First-principles data

SnSiO4 in F-43m by MACE-MPA-0+D3(BJ) (machine-learned potential) => VRH shear modulus G 24.69 GPa, E_VRH 68.58 GPa, C11 118.5 GPa, C12 95.19 GPa, C44 40.61 GPa, ν_VRH 0.389
monoclinic CrMoW2N4 in Cm, No. 8, +0.75% isotropic strain within the (100) plane by PBE (remark: doubtful) => volume per atom 10 Å3/atom
AgCuHg in Imma by PW91 => near-Fermi-level density of states (DOS, window half-width ≈ 0.2 eV) 0.307 states/eV per atom
EuOs12C6 in R-3m by PBE+U => cell parameter a 10.03 angstrom, lattice parameter c 8.406 angstrom
WVC2 in Pmm2, +1% biaxial strain in the (001) plane by PBEsol => cell parameter a 2.788 angstrom, unit-cell parameter b 2.883 angstrom, lattice parameter c 4.899 angstrom, density ρ 10.92 g/cc, mean distance to the closest neighbouring atom 2.149 angstrom, minimum first-shell distance around C 2.142 angstrom
monoclinic Ti4GeSi7 in C2, No. 5, [001], [010] shear strain component = +3.6% by PBE => computed bandgap 0.0 eV
orthorhombic Nb2Zr2HfN5 in Immm, No. 71 by PET-OMat-S (machine-learned potential) => lowest zone-center optical phonon frequency (negative if imaginary) -126.2 cm^-1
rhombohedral GaInNAs in R3m, No. 160, +2% isotropic strain within the (11-20) plane by PBEsol => out-of-plane strain normal to (11-20) -2.574 %
trigonal ReTiS2Se2 in P3m1, No. 156 by LDA => near-Fermi-level density of states (DOS, window half-width ≈ 0.2 eV) 0.789 states/eV per atom
B1 scandium monosulphide by r²SCAN => volume per atom 18 Å3/atom [lab value: volume 17.23 Å³/atom (diffraction)]
CdO in Fm-3m by PBE => formation enthalpy -1.0 eV atom⁻¹ [lab value: formation enthalpy -257 kJ/mol, or -1.33 eV/atom (rock salt, 298.15 K, dissolution calorimetry in 37% HCl)]
monoclinic ZnHg2Te3 in C2, No. 5 by PET-OMat-S (machine-learned potential) => lowest zone-center optical phonon frequency (negative if imaginary) 23.74 cm^-1